DFT results

CoRu, film with its surfaces parallel to the (001) planes, about 12 Å thick, with Mn for the outermost Ru; r²SCAN; net magnetic moment μ: 1.45 μB/atom
TiSiC<sub>2</sub> (space group P3m1, no. 156), (11-20) face, 6.4 Å film; HSE; calculated band gap: 1.70 eV
Ga<sub>4</sub>AlAs<sub>4</sub>Sb (space group Cm, no. 8), (010) face, 4.1 Å film; GGA-PBEsol; valence band maximum below the vacuum level: 5.22 eV
ordered Al<sub>0.75</sub>Ga<sub>0.25</sub>N (space group Pm-3m, no. 221), neutral point defect Al<sub>Ga</sub>, 32-atom cell, from the pure elements; r2SCAN+D3(BJ) (remark: doubtful: it includes the strain energy of another functional's geometry); defect formation enthalpy ΔH<sub>f</sub>: -2.68 eV
VIr<sub>3</sub> (space group I4/mmm, no. 139), (100) face, 9.5 Å film; PET-MAD-S 1.6 (machine-learned potential); E<sub>surf</sub>: 3.30 J/m^2
C54 TiSi2 (space group Fddd), (001) surface, 8.6 Å film; LDA; calculated band gap: 0.00 eV [experiment: bulk TiSi2 (Fddd): band gap 0 eV (a metal, no gap)]
PbGeSi6C6Sn2 (space group Pm); PET-OMAD-S (machine-learned potential); average volume per atom: 15.6 Å^3/atom
fcc cobalt, (001) face, 13.9 Å film; r²SCAN (remark: doubtful: it includes the strain energy of another functional's geometry); E<sub>surf</sub>: 2.50 J/m^2 [experiment: Co (Fm-3m): mean surface energy 2.282 J/m² (high temperature, near melting point)]
ordered Si<sub>0.5</sub>Ge<sub>0.5</sub> (space group P3m1, no. 156), point defect P<sub>Si</sub>, 1 in 18; GGA-PBEsol (remark: doubtful: it includes the strain energy of another functional's geometry); energy of substitution: 0.21 eV
ordered Zr<sub>0.5</sub>Ti<sub>0.5</sub>O<sub>2</sub> (space group I-4m2, no. 119), (100) face, 3.9 Å film; GGA-PBE; valence band maximum below the vacuum level: 7.11 eV
Ti<sub>3</sub>Pt<sub>3</sub>Ge<sub>2</sub>Si (space group P3m1, no. 156); GGA-PBEsol; orientationally averaged effective hole mass (harmonic average): 0.685 mₑ
TiPBr (space group Pmmn), Sn substituting for Ti, 1 in 8; vdW-DF-cx (remark: doubtful: the average over energy may be far from the value at the Fermi level itself, and can even change the other way); DOS within ~0.4 eV of E<sub>F</sub>: 0.303 states/eV per atom
ordered Al<sub>4.5</sub>In<sub>1.5</sub>S<sub>7</sub> (space group Pm, no. 6); GGA-PBEsol; average volume per atom: 19.3 Å^3/atom
HfTe2 (space group P-3m1), sheet, 2 layers; r²SCAN; work function: 4.82 eV
FeCoNi (space group I4mm), (100) surface, 4.9 Å film; BLYP; DOS within ~0.2 eV of E<sub>F</sub>: 1.167 states/eV per atom; spin polarisation in the vicinity of the Fermi level: -71.59 %; largest atomic spin magnetic moment: 2.877 μB
β-germanium nitride (space group P6<sub>3</sub>/m, no. 176), (0001) face, 4.6 Å film; HSE06@PBE; valence band maximum below the vacuum level: 6.91 eV
TiNiSi<sub>2</sub> (space group Pmmm, no. 47), vanadium-on-Ti substitution, 1 in 8; GGA-PBEsol; lattice constant a: 3.476 angstrom; unit cell dimension b: 3.754 angstrom; c lattice constant: 3.781 angstrom; mean dopant-site bond length (CN = 12): 2.568 angstrom; relative change in volume per atom: -0.770 %
ordered GaP<sub>0.4</sub>As<sub>0.6</sub> (space group R3m, no. 160), (11-20) face, 6.0 Å film; LDA (remark: doubtful: it includes the strain energy of another functional's geometry); E<sub>surf</sub>: 0.89 J/m^2
body-centered cubic tungsten; GGA-PBE; DOS within ~0.4 eV of E<sub>F</sub>: 0.454 states/eV per atom
ZrCuSiAs (space group P4/nmm, no. 129), point defect Ge<sub>Si</sub>, under +2% of biaxial strain in the (001) plane (on the ordered crystal's own axes), 25% Ge; GGA-PBE; DOS within ~0.4 eV of E<sub>F</sub>: 0.209 states/eV per atom
FeRu<sub>3</sub> (space group P6<sub>3</sub>/mmc, no. 194), (0001) face, 4.2 Å film; PET-OMat-S (machine-learned potential); E<sub>surf</sub>: 2.25 J/m^2
Mg<sub>2</sub>HfZrTi<sub>2</sub>O<sub>10</sub> (space group Cm, no. 8); r2SCANh; calculated band gap: 4.36 eV
Ge2Si3 (space group Cm), P substituting for Si (site 4 of 6), 1 in 18; PBE+rVV10L; calculated widest gap in the density of states around E<sub>F</sub>: 0.541 eV; calculated E<sub>gap</sub> (HOMO-LUMO): 0.000 eV
Co<sub>2</sub>AgCu (space group Cm, no. 8), (010) face, 5.2 Å film; GGA-PBEsol; net magnetic moment μ: 0.88 μB/atom